DFT results

Task: estimate the r2SCAN+D3(BJ) result for GaHgCl4 (P-1).
Answer: volume 26.8 Å³ per atom

Q: What does MACE-MPA-0 (machine-learned potential) give for Ni4CoRu2 (Imm2)?
A: The volume is 11.9 Å³ per atom.

Q: What does PET-MAD-S 1.6 (machine-learned potential) give for TaTi2C (P63/mmc) (at 5 GPa)?
A: The volume is 13.9 Å³ per atom.

Q: What does DFT (PBEsol) give for PbTh (I41/amd)?
A: The volume is 29.4 Å³ per atom.
Experimentally, it has a volume of 29.15 Å³/atom (diffraction).

Task: estimate the DFT (PBEsol) result for Ta6S (P-1).
Answer: volume 17.1 Å³ per atom
Experiment gives Ta6S (P-1) a volume of 17.26 Å³/atom (diffraction).

Task: estimate the DFT (PBEsol) result for Zn4O3S (I-42m) (-0.8% uniaxial strain along [110]).
Answer: volume 13.4 Å³ per atom

Q: What does DFT (PBEsol) give for ordered Mn2FeGe0.5Si0.5 (P-4m2) (-2.4% biaxial strain in the (001) plane) (remark: doubtful)?
A: The volume is 10.7 Å³ per atom.

Q: What does PET-OMAD-S (machine-learned potential) give for orthorhombic strontium zirconium oxide (Pnma) (-1.2% uniaxial strain along [100])?
A: The volume is 13.6 Å³ per atom.
Experiment gives unstrained SrZrO3 (Pnma) a volume of 13.79 Å³/atom (diffraction).

Task: estimate the r2SCAN+D3(BJ)-ATM result for C13H16Ru (P-1) (at 2 GPa).
Answer: volume 7.5 Å³ per atom
When C13H16Ru (P-1) at ambient pressure is measured, the volume is 8.54 Å³/atom (100 K, diffraction).

Q: What does HSE06 hybrid DFT give for Ni6PtW (P4/mmm)?
A: The volume is 11.7 Å³ per atom.

Q: What does r2SCAN-L give for SnGa2CdAs4 (I-42m)?
A: The volume is 25.7 Å³ per atom.

Task: estimate the r2SCAN+D3(BJ) result for SnTiSSe3 (Cm) (-1% biaxial strain in the (100) plane).
Answer: volume 23.6 Å³ per atom

Task: estimate the N12 result for ordered Al0.25Ga0.75N (Amm2).
Answer: volume 11.4 Å³ per atom

Task: estimate the MS-PBEl result for SnPb5S5Se (Pm) (+1% uniaxial strain along [100]).
Answer: volume 27.3 Å³ per atom

Q: What does rVV10 give for beta-oxygen (R-3m) (-1% biaxial strain in the (0001) plane) (remark: doubtful: two programs disagree under rVV10)?
A: The volume is 17.4 Å³ per atom.

Q: What does r2SCAN meta-GGA give for TaTi3C2Si2 (Pmm2) (at 9 GPa)?
A: The volume is 13.2 Å³ per atom.

Q: What does PET-MAD-S 1.6+D3(BJ) (machine-learned potential) give for C6H22Cl4N2Sn (P-1)?
A: The volume is 10.3 Å³ per atom.
As measured, C6H22Cl4N2Sn (P-1) has a volume of 10.92 Å³/atom (297 K, diffraction).

Q: What does MS0 give for Be2Hf (P6/mmm) (+2.25% uniaxial strain along [11-20])?
A: The volume is 13.1 Å³ per atom.

Q: What does HSEsol give for YMg4La3 (P4/mmm)?
A: The volume is 29.7 Å³ per atom.

Q: What does r2SCAN meta-GGA give for La4PTe2S (P2/m)?
A: The volume is 30.3 Å³ per atom.

Task: estimate the WC result for ZnIrBa2Se6 (Fm-3m).
Answer: volume 25.0 Å³ per atom

Q: What does r2SCAN meta-GGA give for Zr2MnCu (P4/mmm) (P4/mmm order with 67% unlike pairs)?
A: The volume is 16.6 Å³ per atom.

Task: estimate the MACE-MPA-0 (machine-learned potential) result for Sn2Tl4FeSc2 (I4/mmm).
Answer: volume 24.6 Å³ per atom

Task: estimate the r2SCAN meta-GGA result for Cu7Co (Fm-3m) (remark: not the ground state; doubtful).
Answer: volume 11.6 Å³ per atom